{"formula": "Pt5RhV2", "sg": "Pbam", "xc": "LDA", "near-Fermi-level density of states (DOS, window half-width ≈ 0.4 eV) [states/eV per atom]": 1.078, "spin polarization P close to the Fermi level [%]": 55.26, "largest on-site spin moment [Bohr magnetons]": 1.208}
{"formula": "hexagonal LiO", "sg": "P63/mmc", "case": "Ge substituting for Li (site 2 of 2), 1 in 16", "xc": "HISS", "remark": "doubtful", "theoretical largest eigenvalue gap in the neighborhood of the Fermi level [eV]": 2.693, "lab value": "undoped LiO (P63/mmc): optical gap 3.0 eV (powder, 295 K, UV/Vis diffuse reflectance)"}
{"formula": "Sn3LaBa4O12", "sg": "Im-3m", "case": "neutral barium vacancy (V_Ba), 40-site supercell", "xc": "BEEF-vdW", "near-Fermi-level density of states (DOS, window half-width ≈ 0.4 eV) [states/eV per atom]": 0.737}
{"formula": "In3BP4", "sg": "Pmm2", "xc": "MVS", "orientationally averaged effective hole mass (harmonic average) [m0]": 0.225}